Simulation summary

- BaSi2 (I4_1/amd): r2SCAN average DOS within approximately ±0.4 eV of the Fermi level 0.294 states/eV per atom
- TaSe2, nanosheet: PBEsol a-axis length 3.434 angstrom, avg. NN distance r_NN 2.585 angstrom, thickness between the outermost atoms 3.316 angstrom, Se–neighbour distance averaged over the 3 closest atoms 2.585 angstrom
- ScCuTe2 (P3m1), (11-20) surface, film 4.2 angstroms in thickness: PBE ionization potential 5.09 eV
- CrMnP2S6 (C2): rev-vdW-DF2 mean atomic volume 18.9 Å^3/atom
- Pt2GeSi (Pmma), (100) surface, 7.4 Å film: PET-MAD-S 1.6 (machine-learned potential) surface formation energy 0.65 J/m2
- MgO (Fm-3m), (110) surface, 6.0 Å film: r2SCAN E_vac − E_CBM 2.37 eV; vs experiment: MgO (Fm-3m): electron affinity 0.85 eV
- ordered Zr0.5Ti0.5Se0.5S2.5 (Pm), nanosheet, 2-layer: PBE+D3(BJ) (remark: doubtful) E_vac − E_CBM 5.49 eV
- BaMg2Zn2Si3 (P-4m2), Y_Ba, 1/4 substitution: r2SCAN average DOS within approximately ±0.4 eV of the Fermi level 0.155 states/eV per atom
- SnBiSbSe4 (R3m), As_Se (next to 3 Bi and 3 Sb), 1/16 substitution: PET-OMat-S (machine-learned potential) (remark: doubtful: it includes the strain energy of another functional's geometry) substitutional energy 0.87 eV
- 1T-TaS2 (P-3m1), sheet, 1 layer: r2SCAN+D3(BJ) cleavage energy E_cl 0.47 J/m2
- Ta2PdS6 (C2/m): PBE+D3(BJ) a-axis length 11.57 angstrom, cell parameter along the b axis 3.249 angstrom, c-axis length 9.846 angstrom, ρ_calc 6.527 g/cm^3, avg. NN distance r_NN 2.404 angstrom, interaxial angle β in the conventional cell 114.7 deg; vs experiment: a = 11.787, b = 3.272, c = 9.971 Å (diffraction, on the paper's own axes)
- ordered In0.25Ga0.5Al0.25Sb (R3m), In_i^{×}, 32-atom cell, chemical potentials of the pure elements: PBE+D3 (remark: doubtful: it includes the strain energy of another functional's geometry) E_f 1.90 eV
- Zn2CdS3 (Cmc21): PBEsol (remark: doubtful: it includes the strain energy of another functional's geometry) mixing energy relative to CdS and ZnS in the P63mc structure 2.824 meV/atom
- anatase HfO2 (I41/amd), (100) surface, 8.0 Å film: PBEsol ionization potential 6.65 eV
- MgCd2Hg2S2Te3 (Cm): r2SCAN direction-averaged hole mass m_h (harmonic mean) 0.395 m₀
- Be2ZnCdO4 (Pm): MACE-MPA-0 (machine-learned potential) mean atomic volume 10.2 Å^3/atom